DFT results

SnSb2Te4, 2D form; PW91; calculated min. direct gap: 0.847 eV
HfZrS2Se2, sheet, +1% biaxial strain in its plane; PBE; calculated min. direct gap: 0.950 eV
Ca2AlTaO6 (space group I4/m), at a pressure of 4 GPa; HSE06@PBE; calculated min. direct gap: 6.082 eV
LuHf2NbO8 (space group Cmm2), in the TiHf2NbO8 lattice; PBE; calculated min. direct gap: 2.930 eV
PTeBiSe2, 2D form; r2SCAN; calculated min. direct gap: 0.670 eV
Cs4MgAs2Cl12 (space group R-3m), +1% (10-10) biaxial strain; HSE06@PBE; calculated min. direct gap: 4.175 eV
CuBiBr2I2 (space group P2/m), at a pressure of 1.5 GPa; LDA+U; calculated min. direct gap: 0.948 eV
β-HGaO2; GW (G₀W₀@PBEsol); calculated min. direct gap: 5.498 eV [experimental value: HGaO2 (Pnma): band gap = 4.9 eV (nanostructure, UV-vis absorption)]
KLaTi2O6 (space group I-42m); PBEsol+U; calculated min. direct gap: 2.273 eV
In2GaAl3P3As3 (space group Cm); LDA; calculated min. direct gap: 1.105 eV
Ga8P7As (space group R3); r2SCAN+D3(BJ); calculated min. direct gap: 0.433 eV
WMoO4 (space group Cm); HSE06@PBE; calculated min. direct gap: 2.145 eV
NaNbN2 (space group R-3m), +2% axial strain in the [1-100] direction; PBE0@PBE; calculated min. direct gap: 2.986 eV
TiO2-II (space group Pbcn), -1.5% axial strain in the [001] direction; GW (G₀W₀@PBE); calculated min. direct gap: 4.276 eV [experimental value: unstrained TiO2 (anatase, I41/amd): smallest direct gap = 3.5 eV]
Mo2Se3Te (space group P3m1), +1.6% equibiaxial strain in (0001), other strain components zero; rev-vdW-DF2; calculated min. direct gap: 0.892 eV [experimental value: Mo2Se3Te (alloy, P63/mmc): optical gap = 1.42 eV (1 layer, photoluminescence peak)]
HgZnTe2 (space group P-4m2), -1.5% uniaxial strain along [110]; PBE+D4; calculated min. direct gap: 0.185 eV
KSbO2 (space group R-3m); PBEsol (remark: doubtful: the gap is so narrow that the bands may be crossed or inverted); calculated min. direct gap: 1.367 eV
GaAlTe2, sheet, +1.6% biaxial strain in its plane; PBE; calculated min. direct gap: 2.032 eV
Ru2GeSi (space group P2_1), -0.75% axial strain in the [010] direction; HSE06 (remark: doubtful: the step to a band edge, which was taken from another method's bands, may not hold here); calculated min. direct gap: 0.668 eV [experimental value: unstrained RuSi0.5Ge0.5 (alloy, P213): band gap = 0.2 eV (electrical transport)]
NaInSTe (space group I2_12_12_1); PBEsol; calculated min. direct gap: 1.555 eV
HfSiC2 (space group P3m1), shear strain of +1.5% between the [1-100] and [0001] directions; LDA; calculated min. direct gap: 1.147 eV
betaII-Li3VO4, +0.8% axial strain in the [010] direction; r2SCANh; calculated min. direct gap: 5.251 eV [experimental value: unstrained Li3VO4 (Pmn21): optical gap = 3.87 eV (single crystal, UV-visible transmission edge)]
Ga2AlP3 (space group I-4m2); PW91; calculated min. direct gap: 1.804 eV
sphalerite ZnSe, +2.4% (001) biaxial strain; GW (G₀W₀@PBEsol); calculated min. direct gap: 2.083 eV [experimental value: unstrained ZnSe (F-43m): band gap = 2.67 eV (300 K, direct)]